[hybrid DFT (HSE06)] CuAlSeTe (I212121): calculated largest E_g near the Fermi energy = 1.834 eV, calculated energy separation between the highest filled and lowest empty states = 1.834 eV
[DFT-PBEsol] Ga5Al3P2As6 (Pm), neutral As-on-P antisite (next to 1 Al and 3 Ga), 32-atom cell: calculated largest E_g near the Fermi energy = 0.987 eV, calculated energy separation between the highest filled and lowest empty states = 0.987 eV
[r2SCAN+rVV10] Ti5Pt5Ge3Si2 (Cm), Pb substituting for Si (site 2 of 2), 1 in 6: calculated largest E_g near the Fermi energy = 1.083 eV, calculated energy separation between the highest filled and lowest empty states = 1.083 eV
[hybrid DFT (HSE06)] LiBaP (P63/mmc), neutral missing P atom, 24-atom cell: calculated largest E_g near the Fermi energy = 0.727 eV, calculated energy separation between the highest filled and lowest empty states = 0.000 eV
[M06-HF] kesterite-type CZTSe (remark: doubtful): calculated largest E_g near the Fermi energy = 6.150 eV; vs experimental value: band gap = 1.0 eV
[hybrid DFT (HSE06)] Y6IrO12 (R-3): calculated largest E_g near the Fermi energy = 2.836 eV, calculated energy separation between the highest filled and lowest empty states = 2.203 eV, largest local spin magnetic moment μ_spin = 1.499 μB
[SCAN0] CuZn3InS5 (P1): calculated largest E_g near the Fermi energy = 3.110 eV, calculated energy separation between the highest filled and lowest empty states = 3.110 eV
[DFT (r2SCAN)] Cu2ZnGeTe4 (I-4), Cd atom occupying a Zn lattice site, 1 in 4: calculated largest E_g near the Fermi energy = 0.325 eV, calculated energy separation between the highest filled and lowest empty states = 0.038 eV
[r2SCAN+rVV10] ZrRuI6 (P31m), Sc substituting for Zr, 1 in 6: calculated largest E_g near the Fermi energy = 1.319 eV, calculated energy separation between the highest filled and lowest empty states = 0.000 eV
[DFT (r2SCAN)] Ba3W2O9 (R-3c), Zn atom occupying a W lattice site, 1 in 4: calculated largest E_g near the Fermi energy = 2.600 eV, calculated energy separation between the highest filled and lowest empty states = 0.000 eV
[evGW@r2SCAN] AlSb (F-43m): calculated largest E_g near the Fermi energy = 1.738 eV, calculated energy separation between the highest filled and lowest empty states = 1.738 eV; vs experimental value: band gap = 1.6 eV (sphalerite, 298 K)
[hybrid DFT (HSE06)] Ga6P4AsSb (P3m1): calculated largest E_g near the Fermi energy = 0.600 eV, calculated energy separation between the highest filled and lowest empty states = 0.600 eV
[hybrid DFT (HSE06)] thallium(I) phosphate (Tl3PO4) (P63), Pb atom occupying a Tl lattice site, 8.33% Pb: calculated largest E_g near the Fermi energy = 3.171 eV, calculated energy separation between the highest filled and lowest empty states = 0.000 eV
[HSEsol] Cs2AgCl3 (Pnma): calculated largest E_g near the Fermi energy = 4.333 eV, calculated energy separation between the highest filled and lowest empty states = 4.333 eV
[r2SCAN+D3(BJ)-ATM] TiSn3S8 (P3m1), As atom occupying a S lattice site (site 6 of 8), 1 in 24 (remark: doubtful: the moment doesn't fit the electron count, so bands are partly filled on this k-mesh): calculated largest E_g near the Fermi energy = 0.327 eV, calculated energy separation between the highest filled and lowest empty states = 0.000 eV
[vdW-DF] LiNbO2 (P63/mmc): calculated largest E_g near the Fermi energy = 1.679 eV, calculated energy separation between the highest filled and lowest empty states = 1.679 eV
[DFT (LDA)] Ga3Al5P5As3 (Cm), Si atom occupying an Al lattice site (site 2 of 5), 10% Si: calculated largest E_g near the Fermi energy = 1.005 eV, calculated energy separation between the highest filled and lowest empty states = 0.000 eV
[hybrid DFT (HSE06)] NaLaSe2 (R-3m), neutral missing Se atom, 52-atom cell (remark: doubtful: a hybrid seldom loses a moment, so this one has probably kept a false state from its start): calculated largest E_g near the Fermi energy = 2.747 eV, net magnetic moment of the simulation cell (spin only) = 0.000 μB, largest local spin magnetic moment μ_spin = 0.016 μB
[DD-RSH-CAM] SrTiSi2O7 (Cmcm), Sn substituting for Si, 1 in 8: calculated largest E_g near the Fermi energy = 7.510 eV, calculated energy separation between the highest filled and lowest empty states = 7.510 eV
[r2SCAN+rVV10] RbKS (Pnma), As substituting for S, 1 in 8 (remark: doubtful): calculated largest E_g near the Fermi energy = 1.400 eV
[TPSSh] CoTcCl6 (P-31m), neutral H at an interstitial site, 24-atom cell (remark: doubtful): calculated largest E_g near the Fermi energy = 0.741 eV, calculated energy separation between the highest filled and lowest empty states = 0.741 eV, net magnetic moment of the simulation cell (spin only) = 1 μB
[HISS] zinc orthotitanate (Zn2TiO4) (Fd-3m): calculated largest E_g near the Fermi energy = 6.098 eV, calculated energy separation between the highest filled and lowest empty states = 6.098 eV; vs experimental value: optical gap = 3.44 eV (cubic inverse spinel, direct Tauc plot, phase assigned within multiphase powder, diffuse reflectance Tauc plot)
[B1WC] BaAgAuS2 (C2/m), neutral Ba self-interstitial, 30-atom cell: calculated largest E_g near the Fermi energy = 1.594 eV, calculated energy separation between the highest filled and lowest empty states = 1.594 eV
[DFT-PBEsol] silver tetrabromomercurate (Ag2HgBr4) (I-42m), neutral Ar at an interstitial site, 35-atom cell: calculated largest E_g near the Fermi energy = 0.961 eV, calculated energy separation between the highest filled and lowest empty states = 0.961 eV
[DFT (r2SCAN)] FrLiHgSe2 (I-4m2): calculated largest E_g near the Fermi energy = 1.174 eV, calculated energy separation between the highest filled and lowest empty states = 1.174 eV
[hybrid DFT (HSE06)] silver metaborate (AgBO2) (C2/m): calculated largest E_g near the Fermi energy = 3.246 eV, calculated energy separation between the highest filled and lowest empty states = 3.246 eV
[DFT (LDA)] KCdCO3F (P-6c2), Rb atom occupying a K lattice site, 1 in 6: calculated largest E_g near the Fermi energy = 2.923 eV, calculated energy separation between the highest filled and lowest empty states = 2.923 eV; vs experimental value: undoped KCdCO3F (P-6m2): optical gap = 5.11 eV (powder, diffuse reflectance)
[MS2] Ca3GeS4 (Pmm2), Te substituting for S (next to 2 Ca and 4 Ge), 1 in 16: calculated largest E_g near the Fermi energy = 1.356 eV, calculated energy separation between the highest filled and lowest empty states = 1.356 eV
[DFT-PBEsol] indium vanadate-V: calculated largest E_g near the Fermi energy = 1.641 eV, calculated energy separation between the highest filled and lowest empty states = 1.641 eV
[hybrid DFT (HSE06)] Ga4P2AsSb (Pm), Si substituting for As, 1 in 4: calculated largest E_g near the Fermi energy = 0.505 eV, calculated energy separation between the highest filled and lowest empty states = 0.000 eV
[DD-r2SCANH] cristobalite-type germanium dioxide (P41212), H atom occupying an O lattice site, 1 in 16 (remark: doubtful): calculated largest E_g near the Fermi energy = 3.395 eV; vs experimental value: undoped GeO2 (rutile, P42/mnm): band gap = 4.68 eV
[DD-r2SCANH] AlSBr (C2/m), Ge atom occupying an Al lattice site, 1 in 12 (remark: doubtful): calculated largest E_g near the Fermi energy = 2.062 eV